Computed values

When PdLaSi (I41md, no. 109) is calculated with r2SCAN, the volume per atom is 22 Å3/atom.
When CrTi2 (Cmcm, no. 63) ((001) biaxial strain, ε = -0.5%) is calculated with SOGGA, the volume per atom is 14 Å3/atom.
We ran r2SCAN on half-Heusler LiInGe (F-43m) and found that its volume per atom is 21 Å3/atom.
When Mg2Hg4STe5 (P3m1) is calculated with PBEsol, the volume per atom is 32 Å3/atom.
We ran PET-OMat-S (machine-learned potential) on ZnMg3O4 (P3m1, no. 156) ((0001) biaxial strain, ε = +0.75%) and found that its volume per atom is 12 Å3/atom.
When K2NaIrH6 (Fm-3m) (-0.8% biaxial strain in the (110) plane) is calculated with OFR2, the volume per atom is 12 Å3/atom.
We ran PET-OMat-S (machine-learned potential) on InB3N4 (P-43m, no. 215) (at 6 GPa) and found that its volume per atom is 8 Å3/atom.
We ran r2SCAN on RuW2 (Cmmm, no. 65) and found that its volume per atom is 15 Å3/atom.
When In2CaSi2 (C2/m, no. 12) is calculated with PBEsol, the volume per atom is 24 Å3/atom.
We ran PBEsol on BaB2GeO6 (R-3, no. 148) (-0.75% [0001] uniaxial strain) and found that its volume per atom is 12 Å3/atom.
When SnMg2GeO6 (R3, no. 146) is calculated with optPBE-vdW, the volume per atom is 11 Å3/atom.
When BaSrBi10 (C2/m) is calculated with r2SCAN (remark: doubtful: it relaxed to a cell whose proportions differ from the given one's by over 8%), the volume per atom is 36 Å3/atom.
When W2ZrHfGe2 (I4mm, no. 107) is calculated with r2SCAN+SOC, the volume per atom is 18 Å3/atom.
When TaV3CN3 (P4mm) is calculated with r2SCAN, the volume per atom is 9 Å3/atom.
When Al2CuPtIr2 (C2, no. 5) is calculated with r2SCAN, the volume per atom is 14 Å3/atom.
When NbAg2 (P6/mmm) (at 12 GPa) is calculated with HSE06, the volume per atom is 16 Å3/atom.
When InAlGa4N4SbP (Cm, no. 8) is calculated with HSE06, the volume per atom is 15 Å3/atom.
When cubic CdCsCl3 ((001) biaxial strain, ε = +3%) is calculated with r2SCAN, the volume per atom is 30 Å3/atom. In experiments on unstrained CdCsCl3 (Pm-3m), the volume is 28.12 Å³/atom (diffraction).
We ran HSE06 on Bi5In2Ga3 (I-4m2, no. 119) ((100) biaxial strain, ε = +2.4%) and found that its volume per atom is 36 Å3/atom.
We ran r2SCAN on Hg3SSe2 (P31m, no. 157) and found that its volume per atom is 28 Å3/atom.
When Hg4SSe3 (Pmmm, no. 47) is calculated with HSE06, the volume per atom is 23 Å3/atom.
We ran HISS+SOC on GaInAg2SeTe3 (P1, no. 1) (at 2 GPa) and found that its volume per atom is 29 Å3/atom.
When SrHOI (P63mc, no. 186) ((0001) biaxial strain, ε = -1%) is calculated with PBEsol, the volume per atom is 22 Å3/atom.
We ran MS1 on Al5InAs6 (P-31m) and found that its volume per atom is 19 Å3/atom.